Simulation summary

Cs2Si2Se5 (C2/c) was studied in r²SCAN+rVV10, where its B_0 equals 14 GPa.
Within r²SCAN, La2Bi2Ti3O12 (I4/mmm) is found to have a magnetic moment of 0.0 Bohr magnetons per atom.
Within r²SCAN, a HfZrAu2Ga2(0001) slab (P-6m2) is found to have a vacuum work function of 3.0 eV.
Zn2GaO2N (Cmc21) was studied in B3LYP, where its magnetic moment equals 0.0 Bohr magnetons per atom.
AgZn2O(BO3) (P21/c) was studied in r²SCAN, where its formation energy per atom equals -1.6 eV per atom.
Li2NiO2 (Immm) was studied in r²SCAN, where its average volume per atom equals 9 Å3/atom. In experiments on it, the volume is 9.39 Å³/atom (diffraction).
Within r²SCAN, alpha-AgVO3 (C2/c) is found to have a crystallographic density D_x of 4.76 g cm⁻³, a ΔE vs. competing phases of 5 meV/atom and a cohesive energy E_c of 5.06 eV per atom. In experiments on AgVO3 (orthorhombic), the density is 5200 kg/m³, or 5.2 g/cm³.
Within r²SCAN, BaPtZn (P63/mmc) is found to have an elastic shear modulus of 22 GPa and a Young's modulus E of 58 GPa.
Within HSE, MgV2O6 (C2/m) is found to have an average volume per atom of 13 Å3/atom. When it is measured, the volume is 11.28 Å³/atom (diffraction).
KSrTbWO6 (F-43m) was studied in r²SCAN (remark: 4f levels left out), where its theoretical band gap equals 3.0 eV.
The (110) surface of PtGa (P213) was studied in r²SCAN, where its vacuum work function equals 4.8 eV.
Within r²SCAN, a Zr5InPb3(0001) slab (P63/mcm) is found to have a γ_surf of 1.4 J/m².
SmBi3O6 (R-3) was studied in r²SCAN, where its formation energy per atom equals -1.8 eV per atom.
an Al5Se8(311) slab (F-43m) was studied in GGA-PBEsol, where its γ_surf equals 0.3 J/m².
Within HSE, Pb3ZrTi2O9 (Pmm2) is found to have a formation energy per atom of -2.4 eV per atom.
Within r²SCAN, Nb5B6 (Cmmm) is found to have a B_0 of 279 GPa.
[BO2(OH)](HNO3)15(XeF2)16 (Cm) was studied in r²SCAN+D4, where its magnetic moment equals 0.0 Bohr magnetons per atom.
Dy3Se2 (R-3m) was studied in r²SCAN+rVV10, where its average volume per atom equals 26 Å3/atom.
Within HSE, Bi3AuSe2 (P-3m1) is found to have a theoretical band gap of 0.0 eV.
The (100) surface of TlAgTe (Pnma) was studied in r²SCAN+rVV10, where its valence band maximum below the vacuum level equals 4.4 eV.
Within PBE0, Ba15SnO4F24 (Cm) is found to have an average volume per atom of 22 Å3/atom.
Within r²SCAN, TiGe2 (P6222) is found to have a B_0 of 125 GPa.
Within r²SCAN, SmCu4P2 (P42/mnm) (remark: 4f moments left out) is found to have a magnetic moment of 0.0 Bohr magnetons per atom.
CaNi4B4 (P42/n) was studied in r²SCAN, where its B_0 equals 187 GPa.